Calculated properties

Calculations on ordered W₀.₅Mo₀.₅Se₀.₅S₀.₅Te (space group P3m1) (uniaxial strain ∥ [11-20]: -0.8%) with DFT-HSE06 yield a calculated minimum direct band gap of 1.342 eV. Calculations on cubic perovskite ZrBaO₃ (biaxial ε_∥ = -2.25%, (001) plane) with GW (G₀W₀@PBEsol) yield a calculated minimum direct band gap of 4.907 eV. In the lab, unstrained ZrBaO3 (cubic perovskite, Pm-3m) shows a smallest direct gap of 4.86 eV (UV-visible transmittance). Calculations on SnSi3O8 (space group P3) with DFT-PBE yield a calculated minimum direct band gap of 3.639 eV. With PBE+U, we obtain for InCu7O4 (space group P2/m) (+1.5% biaxial strain in the (100) plane) a calculated minimum direct band gap of 0.938 eV.